When unstrained Mn3N2 (I4/mmm) is measured, the ordered moment is 3.4 μB (for Mn, 11 K, neutron powder diffraction). eta-Mn3N2 [No. 139] (uniaxial strain ∥ [001]: -2.4%, transverse dimensions constant) was studied in r2SCAN+rVV10, where its density of states within about 0.4 eV of the Fermi level equals 0.327 states/eV per atom and its largest spin moment on one atom equals 3.438 μB.

Lu2CrAuC (lutetium chromium gold carbide) [No. 123] (external pressure of 4 GPa) was studied in DFT (PBEsol) (remark: doubtful: differences from other cells or methods may come from unequal k-meshes, smearings or other settings), where its largest spin moment on one atom equals 1.779 μB.

Within r2SCAN meta-GGA, Zr2AgCu intermetallic [No. 99] is found to have a volume of 19 Å³ per atom.

Within DFT (PBEsol), Mg2Ni3Si [R-3m] is found to have a volume of 13 Å³ per atom.

Within DFT-LDA, Ge3Si2C [No. 119] ((001)-plane biaxial strain: -1%) is found to have a density of states within about 0.2 eV of the Fermi level of 0.041 states/eV per atom.

Within vdW-DF-cx, ordered MgSe0.5Te0.5 [No. 160] ((0001)-plane biaxial strain: -2.4%) is found to have a volume of 30 Å³ per atom.

Ti2MoSn intermetallic [No. 63] was studied in r2SCAN+SOC, where its volume equals 17 Å³ per atom.

Heusler Co2MnGa was studied in r2SCAN meta-GGA, where its volume equals 11 Å³ per atom.

RuCoNiAl3 [P4mm] (-1% biaxial strain in the (001) plane) was studied in r2SCAN meta-GGA, where its energy relative to the unstrained cell equals 2.683 meV/atom and its mean in-plane stress, positive in tension equals -3.620 GPa.

Within DFT (PBEsol), NaInSe2 [P-6m2] (on the lattice of NaTlSe2) is found to have a calculated band gap of 0.0 eV.

Within PET-OMAD-S (machine-learned potential), Sn5Si7 (tin silicide) [No. 156] is found to have a bulk modulus of 60 GPa.

Ta2Co3Ru3 intermetallic [No. 69] was studied in DFT-LDA, where its density of states within about 0.4 eV of the Fermi level equals 1.040 states/eV per atom and its energy of mixing from TaCo3 and TaRu3 in the Pm-3m structure equals 29.66 meV/atom.